Simulation summary

Q: What does PBEsol give for the (100) face of tetragonal Fe2GdGe2 [I4/mmm] (6.0 Å film)?
A: The density of electronic states g(E) within roughly 0.2 eV on either side of the Fermi level is 0.933 states/eV per atom, the spin polarization P close to the Fermi level is -18.59 % and the highest spin moment of any atom is 6.722 μ_B.

Q: What does optB88-vdW give for the (100) surface of Cd$_2$F$_6$Sn [#139] (7.9 Å thick film) (remark: doubtful: it includes the strain energy of another functional's geometry)?
A: The surface energy per unit area is 0.57 J/m^2.

Q: What does PBE+D3 give for a neutral Ba vacancy in BaO$_3$Sn [#65] (in-plane strain: -1.2% biaxial, plane: (110), cell size: 30 atoms, μ$_i$ = μ$_i$(pure element)) (remark: doubtful: it includes the strain energy of another functional's geometry)?
A: The E$_f$ is 9.08 eV.

Q: What does SevenNet-0 (machine-learned potential) give for the neutral H interstitial in rock-salt NTi (32-atom supercell, Ti-rich conditions)?
A: The E$_f$ is 1.67 eV.

Task: estimate the PET-OMAD-S (machine-learned potential) result for Pb$_3$Sn [#156].
Answer: atomic volume 39.7 Å^3/atom

Task: estimate the PET-OMat-S (machine-learned potential) result for a neutral Ga-on-As antisite (site 1 of 5) in Ga4AlAs5 [Cm] (30-atom cell, from the pure elements).
Answer: E$_f$ 1.92 eV

Task: estimate the PBE result for the neutral Li interstitial in ordered GaP$_{0.5}$Sb$_{0.5}$ [#160] (32-atom host supercell).
Answer: maximum host-atom displacement Δr$_{max}$ 0.083 Å

Task: estimate the PBE+D3 result for neutral antisite Sn on the Pb sublattice in a sheet of C$_3$PbSi$_3$Sn (32-atom host supercell) (remark: doubtful).
Answer: density of electronic states g(E) within roughly 0.4 eV on either side of the Fermi level 0.208 states/eV per atom

Task: estimate the PBEsol result for the (10-10) surface of HfTi2N3 [P-3m1] (10.7 Å film) (remark: doubtful: it includes the strain energy of another functional's geometry).
Answer: surface energy per unit area 2.80 J/m^2

Task: estimate the LDA+U result for MoW2O9 [Cmmm].
Answer: atomic volume 14.8 Å^3/atom

Task: estimate the r²SCAN+D3(BJ) result for GeP$_6$Pb$_3$Sn$_2$ [#157].
Answer: heat of formation 0.05 eV atom⁻¹

Q: What does MS2 give for the (100) surface of CGe$_2$Si$_3$ [#44] (7.2 Å thick film)?
A: The surface energy per unit area is 1.25 J/m^2.

Task: estimate the PBEsol result for Ti2WSi6 [C222].
Answer: lattice constant a 4.674 Å, lattice constant b 8.086 Å and cell length c 6.471 Å

Task: estimate the PBEsol result for In3Ga3AsP5 [Cm].
Answer: atomic volume 23.1 Å^3/atom

Task: estimate the PET-OMat-S (machine-learned potential) result for C$_4$GeSi$_4$Sn [#160].
Answer: elastic stiffness coefficient c$_{44}$ 76.35 GPa, Poisson's ratio (Hill) 0.253 and calculated Vickers hardness (empirical relation) 12.64 GPa

Task: estimate the HSE06@PBE result for a sheet of beta-GaSe [P63/mmc] (3 layers).
Answer: ionization potential (IP) 5.68 eV
Measurements on GaSe (P-6m2) find an ionisation energy of 5.4 eV (ultraviolet photoemission in ultrahigh vacuum).